DFT results

compound & space group & system & method & remark & result & measured \\
\hline
2H-silver & - & -3.6% biaxial strain in the (0001) plane & GFN1-xTB (tight binding) & - & volume 18.4 Å3/atom & unstrained Ag (P63/mmc): volume = 17.81 Å³/atom (diffraction) \\
WNbTaC$_3$ & P3m1 & - & DFT (PBE) & - & DOS within ~0.2 eV of E$_F$ 0.415 states/eV per atom & - \\
BiInO$_2$ & P4mm & - & PBE+D3(BJ) & - & volume 18.2 Å3/atom & - \\
GeSi$_2$O$_6$ & C2 & +3% biaxial strain in the (001) plane, other dimensions held & DFT (PBE) & - & average electron effective mass 0.57 m_0 & - \\
Zr2Nb3N5 & I4/mmm & - & DFT (PBEsol) & - & heat of formation -1.50 eV per atom & - \\
RbKGe$_2$O$_3$ & R$\bar{3}$m & - & DFT-LDA & - & heat of formation -1.73 eV per atom & - \\
Pd$_3$PtGe$_2$Si$_2$ & Amm2 & - & DFT (PBEsol) & - & DOS within ~0.2 eV of E$_F$ 0.230 states/eV per atom & - \\
SnSTe & R3m & - & r2SCAN meta-GGA & - & DOS within ~0.2 eV of E$_F$ 0.644 states/eV per atom; Fermi velocity averaged over the Fermi surface 5.699 10⁵ m/s & - \\
CdSn5S6 & Pm & -1.5% biaxial strain in the (010) plane & r2SCAN meta-GGA & - & hole effective mass (harmonic mean over directions) 0.283 m_0 & - \\
ordered Ge$_{0.25}$Si$_{0.75}$O$_2$ & Immm & at 2 GPa & DFT (PBEsol) & without LO-TO splitting & highest phonon wavenumber at q = 0 (without LO–TO splitting) 913 1/cm & - \\
Al$_4$Fe$_2$Be$_5$ & C2/m & +2.4% biaxial strain in the (001) plane, other dimensions held & DFT (PBE) & - & computed band gap E$_g$ 0.00 eV & - \\
Be$_2$HgCdS$_4$ & P3m1 & - & DFT (PBE) & - & hole effective mass (harmonic mean over directions) 0.558 m_0; Hill shear modulus 27.55 GPa; isotropic Young's modulus in the Voigt–Reuss–Hill (VRH) scheme 72.20 GPa; single-crystal elastic constant C11 86.41 GPa; single-crystal elastic constant C12 42.36 GPa & - \\
hexagonal WSi2 & P6422 & - & HSE03 & - & computed direct band gap 1.024 eV & - \\
gold chromium sulfide AuCrS2 & P-3m1 & - & DFT (PBE) & - & total magnetic moment per atom 0.75 μB/atom & - \\
Sc$_4$CN$_3$ & Pm$\bar{3}$m & - & DFT (PBEsol) & - & volume 11.4 Å3/atom & - \\
Y2Ge2Te5 & P-3m1 & - & r²SCAN+SOC & - & hole effective mass (harmonic mean over directions) 0.417 m_0 & - \\
rock-salt sodium chloride & - & +1% uniaxial strain along [001] & revPBE & - & computed direct band gap 5.063 eV & unstrained NaCl (Fm-3m): band gap = 8.9 eV \\
aluminum nitride & P$\bar{6}$m2 & - & DFT-LDA & without LO-TO splitting & highest phonon wavenumber at q = 0 (without LO–TO splitting) 864 1/cm & AlN (F-43m): highest zone-centre phonon = 646 cm⁻¹ (film, infrared spectroscopic ellipsometry) \\
HfSnPb$_2$O$_6$ & R3m & - & SevenNet-l3i5 (machine-learned potential) & - & volume 14.5 Å3/atom & - \\
Zn$_3$CdMgO$_5$ & R3m & - & DFT (PBE) & - & average electron effective mass 0.15 m_0 & - \\
AlCoLa$_2$O$_6$ & P4/mmm & +1% biaxial strain in the (100) plane & DFT (PBE) & - & E(ε) − E(0) 2.541 meV/atom; mean in-plane normal stress in the tension-positive convention 3.796 GPa & - \\
AlInSc$_5$N$_7$ & Cm & -2.4% biaxial strain in the (001) plane & revTPSS & - & computed direct band gap 0.957 eV & - \\
B$_2$NP & P$\bar{6}$m2 & at 3 GPa & GFN1-xTB (tight binding) & doubtful: it relaxed to a cell whose proportions differ from the given one's by over 8% & computed band gap E$_g$ 0.58 eV & - \\
ZrSnCa$_2$O$_6$ & Fm$\bar{3}$m & at 20 GPa & DFT (PBEsol) & without LO-TO splitting & highest phonon wavenumber at q = 0 (without LO–TO splitting) 1006 1/cm & - \\